Simulation summary

- K2Si4O9 (potassium tetrasilicate) in P6_3/m: revPBE+D3 cell volume per atom 12.2 Å³ per atom; vs expt.: volume 12.00 Å³/atom (diffraction)
- LiBaF3 in Pm-3m: r2SCAN0 formation enthalpy -3.88 eV atom⁻¹
- cotunnite-type CaH2 in Pnma: r2SCAN+rVV10 formation enthalpy -0.70 eV atom⁻¹; vs expt.: formation enthalpy -181.5 kJ/mol, or -0.627 eV/atom (single crystal, 298 K)
- KTaO3 in Pm-3m: DFT-PBE (remark: of the electrons alone, at long wavelengths) index of refraction (n) 2.33, Δn 0.000; vs expt.: refractive index 2.24 (cubic perovskite, at 633 nm, 298 K)